First-principles data

According to r²SCAN, K2Pd3Pb4 (R-3m) has a net moment of 0.00 μB/atom. At the PBE level, Os2TaSc (#225) shows a net moment of 0.00 μB/atom. At the r2SCAN+U level, rubidium nickel trichloride (RbNiCl3) (#221) shows a net moment of 0.00 μB/atom. According to r2SCAN+rVV10, Au6MgSb (#123) has a net moment of 0.00 μB/atom. According to r2SCAN+rVV10, MnCdO3 (#148) has a net moment of 0.00 μB/atom. At the r²SCAN level, Ba2RuO5 (P4/mmm) shows a net moment of 0.00 μB/atom. Experiment gives GaMnCo2 (Fm-3m) a saturation moment per atom of 1.012 μB (L21 full Heusler (Cu2MnAl type), magnetometry). According to r²SCAN, L21 GaMnCo2 has a net moment of 1.10 μB/atom. According to r2SCAN+U, VAlMgO4 (#76) has a net moment of 0.00 μB/atom. At the r2SCAN+rVV10 level, HgTlCl3 (#62) shows a net moment of 0.00 μB/atom. At the r2SCAN+U level, MoScCaO4 (#74) shows a net moment of 0.00 μB/atom. At the r²SCAN level, K2Ge4O7 (#147) shows a net moment of 0.00 μB/atom. According to r²SCAN, ThAu2In (Fm-3m) has a net moment of 0.00 μB/atom. According to r2SCAN+rVV10, KBaBi (F-43m) has a net moment of 0.00 μB/atom. At the r²SCAN level, Hf2LaKS6 (#8) shows a net moment of 0.00 μB/atom. At the r2SCAN+rVV10 level, K6Mg5C8O24 (#148) shows a net moment of 0.00 μB/atom. At the r2SCAN+rVV10 level, Be2KF5 (#150) shows a net moment of 0.00 μB/atom. At the PBE level, Sn2AlRh3Zr3 (#189) shows a net moment of 0.00 μB/atom. According to r²SCAN, rubidium hydroxide (RbOH) (#87) has a net moment of 0.00 μB/atom. According to r²SCAN, KCa2Sb2 (I4/mmm) has a net moment of 0.00 μB/atom. At the r2SCAN+rVV10 level, Bi2PbS4 (#12) shows a net moment of 0.00 μB/atom. According to r2SCAN+rVV10, lithium tetrathioantimonate (Li3SbS4) (#121) has a net moment of 0.00 μB/atom. According to r²SCAN, TaRb2Br6Cl (#227) has a net moment of 0.00 μB/atom. At the r2SCAN+rVV10 level, Ca7Sb3ON (Cmcm) shows a net moment of 0.00 μB/atom. According to r²SCAN, K3B6O10Br (#160) has a net moment of 0.00 μB/atom.